1. wurtzite AlP (space group P63mc), (10-10) surface, 6.7 Å film: PBE0@PBE calculated Eg (direct) 3.602 eV [expt.: bulk AlP (F-43m): smallest direct gap 3.62 eV (experimental value from Madelung's handbook)]
2. SnSi2Ge3(010) slab (space group #44), hydrogen-terminated film, 12.1 Å thick: HSE06@PBE calculated Eg (direct) 1.166 eV
3. C2Si(11-20) slab (space group #156), d_slab = 8.8 Å: HSE03 calculated Eg (direct) 0.535 eV
4. Zn2CdO3(010) slab (space group #44), d_slab = 20.4 Å: PBE0@PBE calculated Eg (direct) 2.287 eV
5. wurtzite gallium(III) phosphide(11-20) slab, d_slab = 7.8 Å: HSE06@PBE calculated Eg (direct) 2.655 eV [expt.: GaP (wurtzite, P63mc): band gap 2.13 eV (nanostructure, 4 K)]
6. bismuth oxyselenide (space group #139): HSE06@PBE calculated Eg (direct) 2.224 eV
7. ordered Sc0.5In0.5N (space group #12): HSEsol calculated Eg (direct) 2.572 eV
8. MgSiN2 (space group R3m), (11-20) surface, 9.3 Å film: HSE06@PBE calculated Eg (direct) 2.842 eV [expt.: MgSiN2 (Pna21): smallest direct gap 6.35 eV (film, optical transmittance)]
9. ordered GeS0.5Te0.5 (space group #8): revPBE calculated Eg (direct) 0.761 eV
10. PbSnO2 (space group P4mm), sheet, 3 layers: DFT (r2SCAN) calculated Eg (direct) 0.228 eV
11. SiGe (space group P-6m2), (11-20) surface, 11.7 Å film, hydrogen-capped: PBEsol0 calculated Eg (direct) 2.791 eV
12. MgSr2H6, film, in (10-10) orientation,, film thickness ~9 Å, plane indexed on the ordered lattice: HSE06@PBE calculated Eg (direct) 2.422 eV
13. rock-salt caesium chloride: HSE06+D3(BJ) calculated Eg (direct) 6.126 eV [expt.: CsCl (CsCl type, Pm-3m): band gap 8.3 eV (mostly low-temperature values)]
14. cubic strontium difluoride(110) slab, d_slab = 8.2 Å: HSE06@PBE calculated Eg (direct) 7.566 eV
15. SnGe (space group P-3m1), (10-10) surface, 7.4 Å film, hydrogen-capped: DFT (r2SCAN) (remark: doubtful: the gap is so narrow that the bands may be crossed or inverted) calculated Eg (direct) 0.183 eV
16. ordered Hf0.75Zr0.25S0.25Se1.75 (space group #8), atomically thin sheet, number of layers: 2: rev-vdW-DF2 calculated Eg (direct) 0.402 eV